{"compound": "cubic O3SrTi", "space_group": "Pm-3m, no. 221", "method": "PBEsol", "density [g/cc]": 5.141, "average nearest-neighbour interatomic distance [Å]": 2.111, "a [Å]": 3.899, "average distance from Sr to its 12 nearest neighbors [Å]": 2.757, "measured": "density = 5.14 g/cm³ (cubic perovskite), a = 3.905 Å (cubic perovskite, single crystal, XRD)"}
{"compound": "GeSe4V", "space_group": "P-3m1, no. 164", "system": "1 + 1 superlattice", "method": "optB86b-vdW", "remark": "doubtful: the average over energy may be far from the value at the Fermi level itself, and can even change the other way", "density of electronic states g(E) within roughly 0.4 eV on either side of the Fermi level [states/eV per atom]": 0.529}
{"compound": "MoTe2", "system": "isolated sheet", "method": "rev-vdW-DF2", "E_vac − E_CBM [eV]": 4.00}
{"compound": "Li2NbO7SrTa", "space_group": "I4mm, no. 107", "system": "1 + 1 superlattice", "method": "PBEsol", "hole effective mass m_h* harmonically averaged over directions [m_0]": 1.562}
{"compound": "TiGaAl2Sb2As2", "space_group": "P-4m2", "system": "2 + 2 superlattice", "method": "PET-OMat-S (machine-learned potential)", "formation energy [eV atom⁻¹]": -0.20}
{"compound": "TiTaWVC2", "space_group": "Pm", "system": "2 + 2 superlattice", "method": "PET-MAD-S 1.6 (machine-learned potential)", "formation energy [eV atom⁻¹]": -0.57}
{"compound": "ScSe2Tl", "space_group": "R-3m, no. 166", "method": "HSEsol", "remark": "doubtful: the k-points may have missed a band edge, or a crossing of bands", "computed band gap [eV]": 1.05}
{"compound": "BiCl2O2Y", "space_group": "P4mm, no. 99", "system": "1 + 1 superlattice", "method": "HSE06@PBE", "computed band gap [eV]": 4.02}
{"compound": "CHfNZr", "space_group": "Pm, no. 6", "system": "2 + 2 superlattice", "method": "PBEsol", "remark": "doubtful: it includes the strain energy of another functional's geometry", "formation energy [eV atom⁻¹]": -1.53}
{"compound": "GeNi2Si", "space_group": "Pmc21, no. 26", "method": "WC", "density of electronic states g(E) within roughly 0.4 eV on either side of the Fermi level [states/eV per atom]": 0.286}
{"compound": "FeMnNi", "space_group": "I4mm, no. 107", "method": "PET-OMat-S (machine-learned potential)", "mean atomic volume [Å³/atom]": 11.3}
{"compound": "BiSbSeTe2", "system": "isolated sheet, two layers, parallel, Te over Sb", "method": "r2SCAN+rVV10", "remark": "doubtful", "IP [eV]": 5.11}
{"compound": "ClCsI2Sn", "space_group": "P4/mmm, no. 123", "method": "r2SCAN", "mean atomic volume [Å³/atom]": 43.6}
{"compound": "AuB2C2Li", "space_group": "P-3m1, no. 164", "method": "r2SCAN+rVV10", "density of electronic states g(E) within roughly 0.4 eV on either side of the Fermi level [states/eV per atom]": 0.247}
{"compound": "GeS4Si", "space_group": "Pbcm, no. 57", "system": "2 + 2 superlattice", "method": "LDA", "hole effective mass m_h* harmonically averaged over directions [m_0]": 1.357}
{"compound": "Li2NbO6Ta", "space_group": "R3, no. 146", "system": "2 + 2 superlattice", "method": "vdW-DF-C09", "mean atomic volume [Å³/atom]": 10.6}